Simulation summary

At the HSEsol level, the (110) face of tetragonal SiS2 (I-42d) (13.6 Å thick film) shows a calculated bandgap of 3.41 eV. According to HSE06@PBE, a 2D sheet of hexagonal BN (P-6m2) (2 ML) has a calculated bandgap of 5.71 eV. Measurements on BN (P-6m2) find an optical gap of 5.83 eV (film, 1 layer, UV-vis absorption). According to DFT-PBEsol, cubic ordered Mg0.75Zn0.25O (P-43m) has a calculated bandgap of 2.65 eV. At the HSE06@PBE level, the (11-20) surface of Sn2GeSeTe2 (P3m1) (8.5 Å film) shows a calculated bandgap of 0.89 eV.